In experiments on unstrained InAu3 (Pmmn), the volume is 17.98 Å³/atom (diffraction). Calculations on epsilon-InAu₃ (+2.25% (001) biaxial strain) with MACE-MPA-0 (machine-learned potential) yield an atomic volume of 19.2 Å3/atom.